Calculated properties

According to DFT-PBEsol, hexagonal Co2Ge (space group P63/mmc) has a ΔHf of -0.15 eV per atom. According to rev-vdW-DF2, NbW2Mo3 (space group C2/m) (+0.8% biaxial strain in the (010) plane) has an electronic density of states near the Fermi level (within about 0.2 eV) of 0.471 states/eV per atom. At the Buckingham (force field) level, trigonal titanium dioxide (space group P3121, #152) shows a V/N of 21.4 Å³ per atom. Experimentally, TiO2 (P42/mnm) has a volume of 10.41 Å³/atom (diffraction). According to DFT-PBEsol, monoclinic TiNbMoSi6 (space group P2, #3) has a lattice parameter a of 4.692 angstrom, a lattice parameter b of 6.493 angstrom, a unit-cell edge length c of 4.697 angstrom, a density ρ of 5.418 g/cm3, a mean nearest-neighbour distance of 2.530 angstrom and a β (conventional cell) of 119.8 degrees. According to DFT (LDA), orthorhombic InB3N4 (space group Pmm2, #25) (remark: doubtful: it includes the strain energy of another functional's geometry) has a ΔHf of -0.33 eV per atom. According to rev-vdW-DF2, orthorhombic PbSnO2 (space group Pma2, #28) has a ΔHf of -1.34 eV per atom. According to DFT (r2SCAN), cubic Li2InPb (space group Fm-3m, #225) (+3% equibiaxial strain in (001), other strain components zero) has an E_strained − E_unstrained of 6.929 meV per atom and a half-trace of the in-plane stress tensor (compression negative) of 1.879 GPa. According to DFT-PBE, PbAl2HfO6 (space group P4/mmm) (at 2 GPa) has an electron effective mass of 0.51 m_0. According to rev-vdW-DF2, trigonal Sn2Si4C3Ge3 (space group P3m1, #156) (+3.6% equibiaxial strain in (0001), other strain components zero) has an electronic density of states near the Fermi level (within about 0.4 eV) of 0.168 states/eV per atom. At the DFT (r2SCAN) level, TaTiRe2 (space group P2/m) (-0.5% biaxial strain in the (001) plane) shows an electronic density of states near the Fermi level (within about 0.2 eV) of 0.473 states/eV per atom. According to DFT-PBE, cubic perovskite barium titanate has a ΔHf of -3.09 eV per atom. In the lab, BaTiO3 (P4mm) shows a formation enthalpy of -1659.8 kJ/mol (298 K). At the PET-OMAD-S+D3(BJ) (machine-learned potential) level, ZrPtS4 (space group P2/m) shows a ΔHf of -1.01 eV per atom. At the MACE-MPA-0 (machine-learned potential) level, K3CO3F (space group R-3c) (+2% biaxial strain in the (10-10) plane, other dimensions held) shows an E_strained − E_unstrained of 2.544 meV per atom and a half-trace of the in-plane stress tensor (compression negative) of 1.117 GPa. According to PBE+U, RbK2GdS3 (space group P213) has a magnetic moment per atom of 1.00 μB/atom. According to DFT (r2SCAN), hexagonal silica (space group P6322, #182) ((11-20) biaxial strain, ε = +1.5%) has an E_strained − E_unstrained of 4.349 meV per atom and a half-trace of the in-plane stress tensor (compression negative) of 2.888 GPa. At the DFT-PBE level, hexagonal YAuIn (space group P-62m, #189) shows a calculated band gap of 0.00 eV. According to DFT-PBE, rhombohedral ordered LiTa0.5Nb0.5O3 (space group R-3, #148) has a calculated smallest valence-to-conduction band gap at the same k-point of 2.753 eV. According to vdW-DF-C09, Sr4AgCuO8 (space group C2/m) (-4.5% biaxial strain in the (001) plane, other dimensions held) (remark: doubtful) has an electronic density of states near the Fermi level (within about 0.4 eV) of 0.291 states/eV per atom. At the DFT-PBE level, rhombohedral ordered CdIn1.5Ga0.5O4 (space group R-3m, #166) ((0001) biaxial strain, ε = +1.6%) shows a V/N of 14.0 Å³ per atom. According to r2SCAN+rVV10, tetragonal MoAg (space group P4/mmm, #123) ((001) biaxial strain, ε = +2.4%) has an electronic density of states near the Fermi level (within about 0.2 eV) of 0.743 states/eV per atom and an average electron speed at the Fermi level of 5.853 10⁵ m/s. According to GW (G0W0 from PBE), Mg4Se3S (space group Pm-3m) has a calculated band gap of 2.97 eV. At the DFT (LDA) level, monoclinic TiV3O8 (space group P2/m, #10) (remark: doubtful: it includes the strain energy of another functional's geometry) shows a ΔHf of -2.85 eV per atom. At the PBE+D3(BJ) level, Sb8Te3Se9 (space group Pm) (-0.5% uniaxial strain along [010]) shows a lattice parameter a of 11.43 angstrom, a lattice parameter b of 4.031 angstrom, a unit-cell edge length c of 11.98 angstrom, a density ρ of 6.218 g/cm3, a mean nearest-neighbour distance of 2.725 angstrom and a minimum first-shell distance around Te of 2.939 angstrom. According to DFT (LDA), delafossite PdCoO2 (space group R-3m, #166) (+2% equibiaxial strain in (0001), other strain components zero) (remark: doubtful) has an electronic density of states near the Fermi level (within about 0.2 eV) of 0.200 states/eV per atom and an average electron speed at the Fermi level of 4.287 10⁵ m/s. According to DFT (LDA), hexagonal ordered Ta0.5Nb0.5N (space group P-6m2, #187) (remark: doubtful) has an electronic density of states near the Fermi level (within about 0.2 eV) of 0.086 states/eV per atom. At the SevenNet-l3i5 (machine-learned potential) level, AgCrTe2 (space group R3m) shows a V/N of 26.6 Å³ per atom. At the rev-vdW-DF2 level, monoclinic CrSSe (space group P2/m, #10) (remark: doubtful) shows a lattice parameter a of 5.417 angstrom, a lattice parameter b of 3.130 angstrom, a unit-cell edge length c of 6.145 angstrom, a density ρ of 5.198 g/cm3, a mean nearest-neighbour distance of 2.343 angstrom and a β (conventional cell) of 91.69 degrees. At the DFT-PBE level, a sheet of GaTe shows a calculated band gap of 1.41 eV. At the DFT-PBE level, monoclinic Sr2ZrCAs4 (space group C2/m, #12) shows a V/N of 21.7 Å³ per atom. According to SCAN, orthorhombic IrNiSi2 (space group Pmn21, #31) (remark: doubtful: it includes the strain energy of another functional's geometry) has a ΔHf of -0.67 eV per atom. At the DFT (LDA) level, rhombohedral PbSnAs2 (space group R3m, #160) (at the lattice parameters of PbGeAs2) shows a calculated band gap of 0.00 eV. At the hybrid DFT (HSE06) level, hexagonal NaSb (space group P63/mmc, #194) (initial structure: wurtzite) shows a calculated band gap of 0.00 eV. In the lab, NaSb (P21/c) shows a band gap of 0.82 eV.